Formula, Symmetry, Case, Functional, Remark, Result, experiment
HfMnPd6, P4/mmm, -, LDA, -, formation enthalpy -0.52 eV per atom, -
Pb3MgSe4, R-3m, [1-100] axis strained uniaxially by -0.75%, GFN1-xTB (tight binding), -, mean atomic volume 24.4 Å³/atom, -
LiHTe, Pmc21, +0.75% biaxial strain parallel to (100), rev-vdW-DF2, doubtful, CBM effective mass 0.45 m₀, -
Cu2MnI4, Fmm2, -, MACE-MPA-0+D3(BJ) (machine-learned potential), -, B0 23 GPa, -
BaLaMnO4, I4mm, -, PBEsol+DMFT, -, max. long-lived d moment (PM state) 3.879 μB; maximum instantaneous local moment of a d shell 3.978 μB, -
Sc2Pd2Pb, P4/mbm, "+3% biaxial strain parallel to (110), zero out-of-plane strain", r2SCAN, -, mean nearest-neighbour distance 2.864 Å; shortest Pb–neighbor distance in the first coordination shell 3.036 Å; longest Pb–X distance (X = first-shell neighbor) 3.420 Å, -
In2Ga3Al3P8, P3m1, -, PET-OMat-S (machine-learned potential), -, C44 35.13 GPa; Poisson's ratio (Hill) 0.258; Vickers hardness (empirical model) 6.257 GPa; polycrystalline P-wave velocity 5.953 km/s; vt (polycrystal) 3.398 km/s; Debye temperature (elastic) 400.0 K, -
Cd3Zn2Se3Te2, Cm, [100] axis strained uniaxially by -1.5%, r2SCAN, -, a 22.22 Å; b 4.320 Å; unit-cell parameter c 6.148 Å; theoretical density 5.600 g/cm^3; mean nearest-neighbour distance 2.566 Å; shortest Se–neighbor distance in the first coordination shell 2.451 Å, -
P2O2Se, I4/mmm, -, HSE06, -, computed bandgap energy 0.00 eV, -
LuBiO4, P2/c, -, PBEsol, -, a 5.184 Å; b 5.395 Å; unit-cell parameter c 5.391 Å; theoretical density 9.870 g/cm^3; mean nearest-neighbour distance 2.100 Å; lattice angle β of the conventional cell 91.53 °, -
C7H4F2Se, P21/m, -, r2SCAN+D4, -, mean atomic volume 13.6 Å³/atom, -
InAlPAs, P3m1, -, HSE06, -, computed lowest direct band-gap energy E_dir 1.931 eV, -
TeSe, P1, "+1% uniaxial strain along [100], other dimensions held", HSE06+D3, -, mean nearest-neighbour distance 2.507 Å; shortest Se–neighbor distance in the first coordination shell 2.376 Å; longest Se–X distance (X = first-shell neighbor) 2.590 Å, -
Mn5Ru, Amm2, -, PBEsol, -, N(E) within ~0.2 eV of EF 1.230 states/eV per atom, -
Cu2RhCo4Ni, P4/mmm, using the Ir2RhCo4Ni cell parameters, LDA (VWN), -, N(E) within ~0.2 eV of EF 1.556 states/eV per atom; degree of spin polarisation around EF -72.07 %; largest on-site spin moment 1.697 μB, -
BaSnV2O8, P-3m1, -, CHGNet 0.3.0 (machine-learned potential), -, mean atomic volume 17.3 Å³/atom, -
SrCaPb2Te4, Imma, "Imma chemical order, 62% hetero-pairs", HSE06, -, computed bandgap energy 1.69 eV, -
Sr2FeO3Cl, P4/nmm, -, optB88-vdW, -, N(E) within ~0.4 eV of EF 0.366 states/eV per atom; degree of spin polarisation around EF -75.15 %; largest on-site spin moment 3.641 μB, "ordered moment = 3.929 μB (for Fe, 4 K, neutron powder diffraction)"
Hf2IrSi2, C2/m, at 4 GPa, LDA, -, N(E) within ~0.2 eV of EF 0.468 states/eV per atom, -
magnesium monoxide (MgO), P3m1, -, HSE06+BSE, -, 50th-percentile optical transition energy 8.100 eV, -
La3Pd2O7, I4/mmm, -, mBEEF, doubtful: it includes the strain energy of another functional's geometry, formation enthalpy -2.40 eV per atom, -
Pt5Au3, R-3m, -, SevenNet-0 (machine-learned potential), -, G_VRH 28.78 GPa; VRH Young's modulus 82.37 GPa; C11 258.0 GPa; C12 181.9 GPa; C13 166.4 GPa; C33 245.9 GPa, -
C5H10N2Se2, C2/c, -, PBEsol, -, computed lowest direct band-gap energy E_dir 2.529 eV, -
Mg2CdZn2Se5, I-4m2, -, r2SCAN, -, CBM effective mass 0.16 m₀, -